Simulation summary

* SiC (P-6m2), ε_biax = +1.2% in the (0001) plane: GFN1-xTB (tight binding) (remark: doubtful) electron band mass 0.83 m_e; vs experimental value: unstrained SiC (α, P63mc): electron mass 0.6 m_e (averaged effective mass)
* In3Al2GaSe6, sheet, +2.25% uniaxial strain along a shortest lattice vector: LDA (remark: doubtful) conduction band minimum below the vacuum level 4.97 eV
* CaGa₂P₂ (P6₃/mmc), ε_biax = +0.8% in the (0001) plane: HSE06@PBE calculated minimum vertical band gap 1.150 eV
* W2Mo2S3Se5 (Pm), +2.4% biaxial strain in the (001) plane, other dimensions held: LDA calculated bandgap energy 0.66 eV
* cubic ZnS: HSE06@PBE calculated minimum vertical band gap 3.306 eV; vs experimental value: band gap 3.68 eV (zincblende, 300 K)
* alpha-CsPbI3 (Pm-3m), at 0.5 GPa: PET-OMat-S (machine-learned potential) V/N 50.7 Å³/atom; vs experimental value: CsPbI3 (Pnma) at ambient pressure: volume 44.39 Å³/atom (293 K, diffraction)
* ordered Sn₀.₂Si₀.₈C (P3m1), at 1.5 GPa: GW (G0W0 from PBE) calculated minimum vertical band gap 3.034 eV
* NaRhGe3 (I4mm): PBE (remark: doubtful: it includes the strain energy of another functional's geometry) formation energy -0.19 eV per atom
* HfSnO₄ (I4₁/a), at 8 GPa: r²SCAN V/N 10.8 Å³/atom
* Si₃CGe₂ (P3m1), at 8 GPa: PBEsol relative change in volume ΔV/V_0 -7.358 %
* CsSbP₂O₈ (P-3), under uniaxial strain of +0.8% in the [0001] direction: HSE06@PBE calculated minimum vertical band gap 5.211 eV
* PbGe (F-43m): PBE near-Fermi-level density of states (DOS, window half-width ≈ 0.2 eV) 0.196 states/eV per atom, Fermi-surface average of v_F 7.948 10⁵ m/s
* SbB₃N₄ (Imm2): GFN1-xTB (tight binding) V/N 13.4 Å³/atom
* PbSnGeSe4, sheet: MS2 calculated bandgap energy 0.00 eV
* Ti3Al (P63/mmc), -2.25% biaxial strain in the (0001) plane: PBEsol total energy per atom referenced to zero strain 14.37 meV atom⁻¹, direction-averaged in-plane stress σ_ip (positive for tension) -6.337 GPa
* Si₆C₅Ge (Cm), under +3% shear between [100] and [010]: PET-OMAD-S (machine-learned potential) total energy per atom referenced to zero strain 3.256 meV atom⁻¹, shear component of the stress tensor 2.892 GPa
* Cu₂TlGaS₄ (I-4): SevenNet-l3i5 (machine-learned potential) elastic tensor component C44 29.11 GPa
* Bi2P2SeS3Te2, sheet: PBE (remark: doubtful) valence band maximum below the vacuum level 5.44 eV
* Mg₄Zn₃O₇ (Cm), under uniaxial strain of -1.5% in the [001] direction: PBEsol longest Mg bond length in the first coordination shell 2.115 Å, ⟨ε_⊥⟩ 0.350 %
* TaRuRhCo (Pmmm), at 7.5 GPa: PBE a-axis lattice constant 3.745 Å, lattice parameter b 3.783 Å, cell parameter along the c axis 3.824 Å, mass per unit volume 13.60 g/cm3, mean distance to the closest neighbouring atom 2.662 Å
* Tl₂DyCuCl₆ (Fm-3m): SevenNet-l3i5 (machine-learned potential) (remark: without LO-TO splitting) highest Γ-point phonon frequency 294 1/cm
* Ce₄Se₃O₄ (Amm2): PBEsol net spin moment 0.18 μB/atom
* ScNiO₃ (P4mm), at 6 GPa: PBEsol near-Fermi-level density of states (DOS, window half-width ≈ 0.2 eV) 0.271 states/eV per atom
* Fe₂PtPdNi₄ (Pmmm): PBE (remark: doubtful: it includes the strain energy of another functional's geometry) formation energy -0.11 eV per atom